First-principles data

TiSc₃N₄ (Pm-3m) by PBE → lattice constant a 4.443 Å, density 4.521 g/cm³, mean distance to the nearest neighbour 2.222 Å, shortest distance from Sc to its first shell of neighbours 2.222 Å, longest distance from Sc to its first shell of neighbours 2.222 Å
AlCu (R-3m), +2.4% uniaxial strain along [0001] by PBEsol → lattice constant a 2.733 Å, lattice constant c 12.51 Å, density 5.575 g/cm³, mean distance to the nearest neighbour 2.614 Å, shortest distance from Al to its first shell of neighbours 2.614 Å, longest distance from Al to its first shell of neighbours 2.733 Å [experimental value: unstrained AlCu (body-centered orthorhombic): density = 5.13 g/cm³]
TiTaGe4 (F222), +1% biaxial strain in the (100) plane by PBE → lattice constant a 5.034 Å, lattice constant b 8.786 Å, lattice constant c 8.965 Å, density 8.700 g/cm³, mean distance to the nearest neighbour 2.664 Å, shortest distance from Ta to its first shell of neighbours 2.688 Å
Al₂In (I4/mmm), P = 8 GPa by PBEsol → lattice constant a 2.937 Å, lattice constant c 12.18 Å, density 5.335 g/cm³, mean distance to the nearest neighbour 2.798 Å, shortest distance from In to its first shell of neighbours 2.937 Å, longest distance from In to its first shell of neighbours 2.997 Å
MoWO₆ (P4mm), +0.75% (001) biaxial strain by PBE → lattice constant a 5.371 Å, lattice constant c 4.029 Å, density 5.369 g/cm³, mean distance to the nearest neighbour 1.829 Å, longest distance from O to its first shell of neighbours 1.923 Å, strain normal to the (001) plane -0.904 %
Tb5Fe4Sb4 (R3m) by PBE → lattice constant a 4.527 Å, lattice constant c 49.55 Å
AgNa₄F₃Br₂ (Immm) by PBEsol → lattice constant a 3.593 Å, lattice constant b 5.468 Å, lattice constant c 18.57 Å, density 3.793 g/cm³, mean distance to the nearest neighbour 2.453 Å, shortest distance from Br to its first shell of neighbours 2.768 Å
EuCa4Zn5Ge5 (P3m1) by PBE+U → lattice constant a 4.269 Å, lattice constant c 21.77 Å
cubic perovskite MoBaO₃, P = 5 GPa by PBE → lattice constant a 4.024 Å, density 7.167 g/cm³, mean distance to the nearest neighbour 2.179 Å, shortest distance from Mo to its first shell of neighbours 2.012 Å, longest distance from Mo to its first shell of neighbours 2.012 Å, change in volume -2.624 % [experimental value: MoBaO3 (perovskite type, Pm-3m) at ambient pressure: a = 4.04 Å, density = 7.079 g/cm³ (X-ray cell volume)]
Ni₆Ca₂P₅ (I4/mmm), -3% strain applied along the [001] axis by PBEsol → lattice constant a 3.861 Å, lattice constant c 22.88 Å, density 5.716 g/cm³, mean distance to the nearest neighbour 2.346 Å, shortest distance from Ca to its first shell of neighbours 2.943 Å, longest distance from Ca to its first shell of neighbours 2.962 Å
Ni₃PtGe₂Si₂ (Pm) by PBE → lattice constant a 5.428 Å, lattice constant b 3.469 Å, lattice constant c 5.860 Å, density 8.617 g/cm³, mean distance to the nearest neighbour 2.365 Å, β of the conventional cell 90.06 °
InScN₂ (P4/mmm) by PBEsol → lattice constant a 3.219 Å, lattice constant c 4.603 Å, density 6.540 g/cm³, mean distance to the nearest neighbour 2.276 Å, shortest distance from In to its first shell of neighbours 2.276 Å, longest distance from In to its first shell of neighbours 2.301 Å
Zr₃HfC₃N (R3m), -0.8% (11-20) biaxial strain by PBEsol → lattice constant a 3.259 Å, lattice constant c 31.78 Å, density 8.504 g/cm³, mean distance to the nearest neighbour 2.272 Å, shortest distance from N to its first shell of neighbours 2.288 Å, longest distance from N to its first shell of neighbours 2.337 Å
Al₃Sc₃YN₇ (R3m) by PBEsol → lattice constant a 3.091 Å, lattice constant c 52.75 Å, density 4.598 g/cm³, mean distance to the nearest neighbour 2.159 Å, shortest distance from Al to its first shell of neighbours 2.102 Å, longest distance from Al to its first shell of neighbours 2.128 Å
Pt₅PdGe₃ (Amm2) by PBEsol → lattice constant a 3.542 Å, lattice constant b 11.55 Å, lattice constant c 6.666 Å, density 15.82 g/cm³, mean distance to the nearest neighbour 2.498 Å, shortest distance from Ge to its first shell of neighbours 2.439 Å
Li₃NaH₈N₄ (I-4) by PBEsol → lattice constant a 4.960 Å, lattice constant c 11.47 Å, density 1.270 g/cm³, mean distance to the nearest neighbour 1.315 Å [experimental value: a = 5.072, c = 11.478 Å (X-ray diffraction)]